orthorhombic Zn2RbSbH2 (Cmcm, #63) was studied in DFT (r2SCAN), where its electron effective mass along c equals 0.19 m0 and its electron effective mass along a equals 1.4 m0.
LaPd2ZnGa (I-4m2) was studied in DFT (r2SCAN), where its lanthanum electric field gradient (Vzz) equals 7.05 ×10²¹ V/m², its La-site field-gradient asymmetry parameter equals 0.00, its magnitude of the La quadrupole coupling constant equals 35.1 MHz, its highest NQR transition frequency for La equals 7.53 MHz, its palladium electric field gradient (Vzz) equals -5.06 ×10²¹ V/m² and its Pd-site field-gradient asymmetry parameter equals 0.78.
Within r²SCAN + SOC, monoclinic MnMgP2O7 (C2, #5) is found to have a magnetic anisotropy energy density of 0.019 MJ/m³ and an E_MAE of 0.014 meV per magnetic atom.
Within DFT (r2SCAN), monoclinic BiAg3F7 (Cm, #8) is found to have an electron effective mass of 17.00 m0.
Within DFT (r2SCAN), tetragonal LiKS (P4/nmm, #129) is found to have an electron effective mass of 0.39 m0.
Within DFT (r2SCAN), hexagonal SnAgTi (P6_3/mmc, #194) is found to have a volume-normalized absorption cross section of a small nanosphere in water (400–700 nm) of 12 μm²/μm³ and a volume-normalized absorption cross section of a small nanosphere in water (700–1350 nm) of 4.9 μm²/μm³.
Within DFT (r2SCAN), trigonal Pt2MgSc2Y (P-3m1, #164) is found to have an average Bader charge of Y of 1.62 e, an average Bader charge of Sc of 1.49 e, an average Bader charge of Mg of 1.39 e and an average Bader charge of Pt of -3.00 e.
Within DFT (r2SCAN), Na2YCdF8 (Pmmm) is found to have a Cd local moment of 0.10 μ_B.
The 121Sb nuclear gamma resonance (NGR) spectrum of orthorhombic AuSbSe (Pca2_1, #29) was studied in r²SCAN+rVV10, where its Sb Mössbauer isomer shift with respect to InSb equals -2.70 mm/s, its quadrupolar coupling constant at the Sb nucleus equals -11.14 mm/s, its antimony electric field gradient (Vzz) equals 25.4 ×10²¹ V/m² and its Sb-site field-gradient asymmetry parameter equals 0.49.
tetragonal GaRhTi2 (P4/mmm, #123) was studied in DFT (r2SCAN), where its real part of the dielectric constant at a wavelength of 633 nm equals -2.4 and its ε2 at 633 nm equals 18.
Within DFT (r2SCAN), hexagonal chromium arsenide (P6_3/mmc, #194) is found to have a chromium electric field gradient (Vzz) of -0.79 ×10²¹ V/m², a Cr-site field-gradient asymmetry parameter of 0.00, a magnitude of the Cr quadrupole coupling constant of 2.85 MHz, a highest NQR transition frequency for Cr of 1.42 MHz, an arsenic electric field gradient (Vzz) of 3.22 ×10²¹ V/m² and an As-site field-gradient asymmetry parameter of 0.00.
monoclinic C10H13BiI2O2 (C2/c, #15) was studied in r²SCAN+rVV10, where its ΔE_hull equals 194 meV/atom, its E_coh per atom equals 4.42 eV atom⁻¹, its calculated density equals 3.01 g/cm3 and its DFT+SOC formation energy equals -0.178 eV atom⁻¹.
Within r²SCAN+rVV10, monoclinic C4H14CoN2O6P2 (C2/c, #15) is found to have a magnitude of the Co quadrupole coupling constant of 12.9 MHz, a highest NQR transition frequency for Co of 2.70 MHz, a phosphorus electric field gradient (Vzz) of 0.49 ×10²¹ V/m² and a P-site field-gradient asymmetry parameter of 0.87.
Within DFT (r2SCAN), tetragonal RuCrNb6 (I4/mmm, #139) is found to have a chromium electric field gradient (Vzz) of -4.07 ×10²¹ V/m², a Cr-site field-gradient asymmetry parameter of 0.00, a magnitude of the Cr quadrupole coupling constant of 14.8 MHz, a highest NQR transition frequency for Cr of 7.39 MHz, a ruthenium electric field gradient (Vzz) of -2.31 ×10²¹ V/m² and a Ru-site field-gradient asymmetry parameter of 0.00.
trigonal AgRhCs2H6 (P-3m1, #164) was studied in DFT (r2SCAN), where its cesium electric field gradient (Vzz) equals 8.34 ×10²¹ V/m², its Cs-site field-gradient asymmetry parameter equals 0.00, its magnitude of the Cs quadrupole coupling constant equals 0.692 MHz, its highest NQR transition frequency for Cs equals 0.148 MHz, its rhodium electric field gradient (Vzz) equals 3.14 ×10²¹ V/m² and its Rh-site field-gradient asymmetry parameter equals 0.00.
Within DFT (r2SCAN), Ta2Co3Ir3 (Pmmm) is found to have a volume of 13.6 Å^3/atom.
Within r²SCAN+rVV10, cubic TiTlLi3Se4 (P-43m, #215) is found to have a ΔE_hull of 67 meV/atom, an E_coh per atom of 3.71 eV atom⁻¹, a calculated density of 3.88 g/cm3 and a DFT+SOC formation energy of -1.143 eV atom⁻¹.
Within DFT (r2SCAN), CaLaCu4 (Immm) is found to have a volume-normalized absorption cross section of a small nanosphere in water (400–700 nm) of 24 μm²/μm³ and a volume-normalized absorption cross section of a small nanosphere in water (700–1350 nm) of 5.1 μm²/μm³.
juangodoyite Na2CuC2O6 (P2_1/c, #14) was studied in r²SCAN+U, where its volume equals 11.5 Å^3/atom. As measured, it has a volume of 11.61 Å³/atom (diffraction).
Within DFT (r2SCAN), epsilon-dititanium nitride is found to have a worst-axis resistivity scaling figure of merit ρ0 × λ of 20.7 ×10⁻¹⁶ Ω m².
hexagonal RhTi6Se2 (P-62m, #189) was studied in DFT (r2SCAN), where its D(EF) equals 0.59 per eV per atom.
trigonal Tl2IrNaH6 (P-3m1, #164) was studied in DFT (r2SCAN), where its electron DOS effective mass equals 1.8 m0, its Nc at 300 K equals 6.1e+19 per cm³, its CB1–CB2 separation equals 1.28 eV, its hole eff. mass equals 2.9 m0, its mdh* equals 8.1 m0 and its Nv at 300 K equals 5.8e+20 per cm³.
tetragonal ULuBa2O6 (I4/m, #87) was studied in hybrid DFT (HSE06), where its calculated Eg equals 4.06 eV.
Within r²SCAN+rVV10, tetragonal La5Sb2AsN (P4/mmm, #123) is found to have an orbital-resolved DOS at EF for La 5d (eV⁻¹ per La atom) of 1.07, an orbital-resolved DOS at EF for La 4f (eV⁻¹ per La atom) of 0.096, an orbital-resolved DOS at EF for Sb 5s (eV⁻¹ per Sb atom) of 0.005, an orbital-resolved DOS at EF for Sb 5p (eV⁻¹ per Sb atom) of 0.061, an orbital-resolved DOS at EF for As 4s (eV⁻¹ per As atom) of 0.001 and an orbital-resolved DOS at EF for As 4p (eV⁻¹ per As atom) of 0.060.